Benchmark for C2H4O2SeS (Pc)

Volume. Calculations give 11.36 Å³/atom with r²SCAN+rVV10+SOC, 11.56 Å³/atom with rVV10, 11.53 Å³/atom with PET-OMat-S+D3(BJ) (machine-learned potential), 11.94 Å³/atom with HSE06+D3, 13.16 Å³/atom with MACE-MPA-0+D3(BJ) (machine-learned potential), 11.46 Å³/atom with r²SCAN+D3(BJ), 11.57 Å³/atom with r²SCAN+D4, 11.36 Å³/atom with r²SCAN+rVV10, 11.52 Å³/atom with HSE06+D3(BJ) and 12 Å³/atom with SevenNet-0+D3(BJ) (machine-learned potential). Experiment gives 11.87 Å³/atom (173 K, diffraction).